LDA (VWN) gives AuInSe₂ (I4/mcm) (remark: doubtful) a density of states within about 0.2 eV of the Fermi level of 0.218 states/eV per atom. LDA predicts that HfSnO₄ (F4̄3m) has a volume of 29.0 Å³ per atom. GGA-PBE predicts that Zr₂NCl (P6̄m2) has a density of states within about 0.2 eV of the Fermi level of 0.370 states/eV per atom and a mean Fermi velocity of 3.965 10⁵ m/s. GGA-PBEsol predicts that MoAs (P6₃/mmc) has a density of 8.953 g/cm³, a mean distance to the nearest neighbour of 2.540 Å, a lattice constant a of 3.303 Å, a lattice constant c of 6.708 Å and a mean distance from the As site to its 6 nearest neighbours of 2.540 Å. MACE-MPA-0 (machine-learned potential) predicts that ZrHfH4 (C2/m) (remark: doubtful: it relaxed to a cell whose proportions differ from the given one's by over 8%) has a shear modulus (Hill average) of 41.75 GPa, a Young's modulus (Hill average) of 115.6 GPa, an elastic constant C11 of 232.8 GPa, an elastic constant C12 of 137.0 GPa, an elastic constant C13 of 125.6 GPa and an elastic constant C33 of 259.2 GPa. GGA-PBE gives Co₄Hf₄Si₇ (I4/mmm) (biaxial ε∥ = -3%, (001) plane) a density of states within about 0.4 eV of the Fermi level of 0.476 states/eV per atom, an energy relative to the unstrained cell of 36.83 meV/atom and a mean in-plane stress, positive in tension of -14.68 GPa. Experiment gives unstrained AgZn (Pm-3m) a volume of 15.72 Å³/atom (diffraction). PET-OMAD-S (machine-learned potential) predicts that β′-AgZn (Pm-3m) (-1% biaxial strain in the (001) plane) has a volume of 15.1 Å³ per atom. LDA (VWN) gives A15 Mo3Al (Pm-3n) (+2.4% biaxial strain in the (001) plane, other dimensions held) a density of states within about 0.2 eV of the Fermi level of 0.486 states/eV per atom.